NiSnBr6 (space group P-31c) by HSE (remark: without spin-orbit coupling) -> HSE06 Fermi surface complexity factor for electrons 0.8, minimum eigenvalue of the electron effective mass tensor at the HSE06 level 1.22 m_0, HSE06 electron effective mass along the heaviest direction 1.29 m_0, HSE06 minimum direct CB1–CB2 splitting near the CBM 0.04 eV, assured Nv*K* for electrons (HSE06) 0.8, assured DOS mass md* for electrons from HSE06 0.82 m_0
SmPd2Ga (space group Pnma) by r²SCAN (remark: 4f moments left out) -> total magnetic moment per atom 0.00 μB per atom
Tl3RhF6 (space group Fm-3m) by the Bethe-Salpeter equation for an X-ray absorption spectrum (on r²SCAN's bands) -> BSE absorption cross-section at the first F K-edge peak 1.35 Mb
stannite Cu2HgGeS4 (space group I-42m) by perturbation theory (r²SCAN) -> electronic relative permittivity εel provided to AMSET 10.5
CaCeV2O8 (space group I-4m2) by HSE -> formation energy -2.92 eV atom⁻¹
Sn3Te4 (space group R-3m) by GGA-PBEsol -> formation energy -0.22 eV atom⁻¹
BaCu2As2 (space group I4/mmm) by r²SCAN+rVV10 -> total magnetic moment per atom 0.00 μB per atom
Fe5Zn4 (space group I4/mmm) by r²SCAN+DMFT at 600 K with a fixed double counting, paramagnetic, with an assumed rate for phonons -> DMFT-calculated specific electrical resistance at 600 K 129 μΩ cm, paramagnetic DMFT Seebeck coefficient at 600 K -5 uV/K
CuZnGaSe3(112) surface (space group Cm) by r²SCAN -> E_surf 0.43 J m-2
CsErO2 (space group P63/mmc) by r²SCAN -> shear elastic modulus 47 GPa, elastic modulus 121 GPa
MgAs2 (space group P21/c) by r²SCAN+rVV10 -> shear elastic modulus 18 GPa, elastic modulus 47 GPa
Ba4Sn2Bi5 (space group P2/m), (210) surface by r²SCAN+rVV10 -> work function 3.52 eV
CdAlBiTe (space group R3m) by strained cells' stresses (r²SCAN+rVV10) -> P-wave modulus M as provided to AMSET 70 GPa
La2NiP2(10-13) surface (space group P63/mmc), no spin by r²SCAN -> E_surf 1.07 J m-2
rock-salt MgS (space group Fm-3m) by r²SCAN+rVV10 -> κL along the highest-κ direction at room temperature (r2SCAN, BTE) 19.05 W/m-K, ΔκL/κL from natural to isotopically pure composition (r2SCAN+vdW, 300 K) 5.9 %
KSrCu2Te4(114) surface (space group I4mm) by r²SCAN+rVV10 -> E_surf 0.47 J m-2
ErTeI (space group Pmmn) by r²SCAN+rVV10 -> formation energy -1.62 eV atom⁻¹
Ca3Ga2Ge4O14(110) surface (space group C2) by r²SCAN -> E_surf 1.17 J m-2
MoB3 (space group R-3m) by r²SCAN -> mean atomic volume 9.1 Å^3/atom
Ac3Bi2Te (space group Immm) by GGA-PBEsol -> volumetric mass density 8.88 g/cm3, E_compound − E_competing phases -2 meV atom⁻¹, DOS at EF 0.34 per eV per atom
La3Ga5SnO14 (space group P3) by r²SCAN, of the electrons alone, at long wavelengths -> optical anisotropy Δn 0.015, index of refraction 1.949
Nd2O2S (space group P-3m1) by HSE (remark: 4f levels left out) -> theoretical energy band gap 3.91 eV; vs expt.: optical gap 4.28 eV (at an unstated temperature)
melilite-type Er2Be2GeO7 by r²SCANh (remark: 4f levels left out) -> theoretical energy band gap 6.18 eV
Ta (space group Im-3m) by r²SCAN -> ⟨ε2^inter⟩ (λ = 800–2500 nm) 5.1, average 700–1350 nm optical absorption per particle volume for a small spherical nanoparticle in water 3.6 μm² per μm³, average 400–700 nm optical absorption per particle volume for a small spherical nanoparticle in water 19.5 μm² per μm³